Calculated properties

β′-MoO₃, (001) in-plane biaxial strain of +0.5%
functional: DFT-PBEsol
lattice constant a: 7.291 Å
lattice constant b: 7.688 Å
lattice constant c: 10.70 Å
density: 4.346 g/cm³
mean distance to the nearest neighbour: 1.769 Å
shortest distance from O to its first shell of neighbours: 1.731 Å
experiment: MoO3 (P21/c): a = 7.425 Å (neutron powder diffraction, on the paper's own axes); unstrained MoO3 (molybdite, Pnma): density 4.71 g/cm³ (299 K, X-ray density)

lanthanum aluminum lutetium oxide La₂AlLuO₆ (#6), (001) in-plane biaxial strain of -0.8%
functional: DFT-PBE
lattice constant a: 5.816 Å
lattice constant b: 3.826 Å
lattice constant c: 8.085 Å
density: 5.688 g/cm³
mean distance to the nearest neighbour: 2.035 Å
shortest distance from La to its first shell of neighbours: 2.350 Å

calcium manganese vanadium oxide Ca₃MnVO₆ (#167)
functional: PBE+U
lattice constant a: 9.348 Å
lattice constant c: 10.80 Å

intermetallic Mn₃Ni₆InGa₂ (#164), (0001) in-plane biaxial strain of -1.2%
functional: DFT-PBE
lattice constant a: 4.104 Å
lattice constant c: 10.37 Å
density: 8.465 g/cm³
mean distance to the nearest neighbour: 2.486 Å
shortest distance from Mn to its first shell of neighbours: 2.474 Å
longest distance from Mn to its first shell of neighbours: 2.972 Å